DFT results

r2SCAN predicts that Mg3Na4Sb2O10 (P1, triclinic) has a heat of formation of -2.16 eV/atom.
r2SCAN gives Ga3Cu4TlCl16 (C222, orthorhombic) a heat of formation of -1.02 eV/atom.
rev-vdW-DF2 predicts that RbNaTl2OBr2 (Imm2) has a heat of formation of -1.10 eV/atom.
r2SCAN gives Nb2CAs MAX phase (P6_3/mmc, hexagonal) a heat of formation of -0.75 eV/atom.
r2SCAN predicts that ScSbO4 (I4_1md, tetragonal) has a heat of formation of -2.53 eV/atom.
r2SCAN gives cubic spinel Zn2GeO4 (Fd-3m) a heat of formation of -1.71 eV/atom.
r2SCAN predicts that Cu10La2H (Amm2, orthorhombic) (without spin polarization) has a heat of formation of -0.14 eV/atom.
LDA gives V2AgSbO8 (C2/m, monoclinic) a heat of formation of -1.99 eV/atom.
r2SCAN gives Mg3Ti3CdC2 (R3m) a heat of formation of -0.53 eV/atom.
r2SCAN+D4 predicts that TaSeS (P3m1, trigonal) has a heat of formation of -1.04 eV/atom.
HSE06+D3 predicts that SnGeO3 (P2_1/c, monoclinic) has a heat of formation of -1.56 eV/atom.
r2SCAN gives ScCsO2 (P2_1/m, monoclinic) a heat of formation of -2.85 eV/atom.
r2SCAN+rVV10 predicts that Ir2LuGe2 (I4/mmm, tetragonal) has a heat of formation of -0.75 eV/atom.
r2SCAN predicts that Pd8P (I4/mmm, tetragonal) has a heat of formation of -0.08 eV/atom.
r2SCAN predicts that Sr2ClF3 (P-3m1, trigonal) has a heat of formation of -3.87 eV/atom.
r2SCAN+rVV10 gives La3AsS3 (R3c) a heat of formation of -2.35 eV/atom.
r2SCAN+rVV10 gives ZnPtBa (Pnma, orthorhombic) a heat of formation of -0.67 eV/atom.
In the lab, FeTe2 (Pnnm) shows a formation enthalpy of -17.3 kcal/mol (ε, 298 K). r2SCAN+rVV10 predicts that marcasite iron ditelluride (Pnnm, orthorhombic) has a heat of formation of -0.10 eV/atom.
r2SCAN gives Tm3Ni2In4 (P-6) a heat of formation of -0.59 eV/atom.
r2SCAN+rVV10 gives rock salt yttrium monoselenide (Fm-3m, cubic) a heat of formation of -2.04 eV/atom.
r2SCAN+rVV10 gives BiK3O4 (P2/c, monoclinic) a heat of formation of -1.49 eV/atom.
r2SCAN predicts that PrGaO3 (praseodymium orthogallate) (Imma, orthorhombic) has a heat of formation of -2.90 eV/atom.
BEEF-vdW predicts that Ta2CuLiS4 (R-3m, rhombohedral) has a heat of formation of -1.01 eV/atom.
In experiments on PbBr2 (Pnma), the formation enthalpy is -279 kJ/mol. r2SCAN+rVV10 gives orthorhombic plumbous bromide a heat of formation of -1.05 eV/atom.
r2SCAN+rVV10 predicts that InLuF6 (R-3, rhombohedral) has a heat of formation of -3.58 eV/atom.
r2SCAN+rVV10 predicts that NbO2I (Pnma, orthorhombic) has a heat of formation of -2.23 eV/atom.
r2SCAN gives Pd2CaSr (Fm-3m, cubic) a heat of formation of -0.57 eV/atom.
r2SCAN predicts that PaON (Pnma, orthorhombic) has a heat of formation of -2.79 eV/atom.
r2SCAN+rVV10 gives Ti2CO2 (P-3m1) a heat of formation of -2.29 eV/atom.
In the lab, HfSiO4 (I41/amd) shows a formation enthalpy of -2050.6 kJ/mol (hafnon (zircon structure), 298 K, drop solution calorimetry). r2SCAN gives HfSiO4 (I41/amd) a heat of formation of -3.45 eV/atom.
r2SCAN gives AlRu2Y2 (I4/mmm, tetragonal) a heat of formation of -0.34 eV/atom.
r2SCAN predicts that Tl2Sr3Pb2F12 (C2/m) has a heat of formation of -3.19 eV/atom.